Calculated properties

Rh4Sr2GeSb3 (#115), neutral Rh-on-Sb antisite defect (4-fold site), 30-atom cell / GGA-PBEsol / density of states within about 0.4 eV of the Fermi energy: 0.649 states/eV per atom
AlIn5P5As (#8), neutral interstitial O atom, 36-atom cell, from the pure elements / MS2 (remark: doubtful: it includes the strain energy of another functional's geometry) / ΔEf: -2.54 eV
rhombohedral antimony / r2SCAN meta-GGA / density of states within about 0.4 eV of the Fermi energy: 0.153 states/eV per atom
delafossite CuScO2 (#166), Te substitutional on Cu, 1 in 7 / HSE06 hybrid DFT / calculated maximum gap around the Fermi energy: 2.117 eV / calculated energy gap between occupied and unoccupied states: 0.000 eV / cell spin magnetic moment: 1 μB / largest atomic spin magnetic moment: 0.321 μB [measured: undoped CuScO2 (3-layer polytype, R-3m): optical gap 3.88 eV (powder, UV-vis absorption spectra)]
Sc3Hf4Zr4 intermetallic (#71), (001) surface plane, 17.4 Å film / HSE03 (remark: doubtful: it includes the strain energy of another functional's geometry) / surface energy γ: 1.95 J/m²
HfZrTi2N4 (R-3m), (11-20) surface, 4.7 Å film / BLYP (remark: doubtful: it includes the strain energy of another functional's geometry) / surface energy γ: 2.40 J/m²
Y2Au intermetallic (#62), Cd substitutional on Au, 1 in 8 / SevenNet-l3i5 (machine-learned potential) / substitutional energy: 1.28 eV
In4BSb5 (Cm), neutral O interstitial, 30-atom cell / DFT-LDA / density of states within about 0.4 eV of the Fermi energy: 0.048 states/eV per atom